Calculations on orthorhombic perovskite magnesium titanate with r2SCAN yield a volume of 9.8 Å³/atom. In experiments on MgTiO3 (R-3), the volume is 10.25 Å³/atom (diffraction).
With PBEsol, we obtain for D03 Fe₃Ge ((110)-plane biaxial strain: -1%) a net magnetic moment of 1.27 μB/atom. In experiments on unstrained Fe3Ge (Fm-3m), the saturation moment per atom is 1.323 μB (saturation magnetisation).
Calculations on C4H24F12N12Zr2 (P-1) with r2SCAN (remark: doubtful: the cell may not be fully relaxed) yield a volume of 10.4 Å³/atom.
With r2SCAN, we obtain for antiperovskite OSnSr₃ (remark: doubtful: the gap is so narrow that the bands may be crossed or inverted) a theoretical band gap of 0.05 eV.